compound, symmetry, system, theory, result, measured
GaHg₂CsSe₄, I222, -, DFT-LDA, effective mass of electrons 0.21 m₀, -
GaN, P4₂/mnm, at 8 GPa, GFN1-xTB (tight binding), atomic volume 13 Å^3/atom, GaN (P63mc) at ambient pressure: volume = 11.52 Å³/atom (diffraction)
Ga₂PdHf, P4/mmm, -, hybrid DFT (HSE06), lowest zone-centre optic mode frequency (negative when imaginary) 95.23 cm-1, -
SnCdK₂S₄, C2, "+1.6% uniaxial strain along [010], other dimensions held", DFT (r2SCAN), calculated bandgap energy 2.4 eV, unstrained SnCdK2S4 (monoclinic): band gap = 2.2 eV